When orthorhombic silver sulphate is calculated with r²SCAN0, the calculated energy gap is 4.23 eV. Experiment gives it a band gap of 3.86 eV (orthorhombic, powder, 300 K, UV-vis-NIR diffuse reflectance).
We ran rVV10 on MnPd (Pm-3m) and found that its volume per atom is 14.8 Å3/atom. Experimentally, it has a volume of 15.63 Å³/atom (diffraction).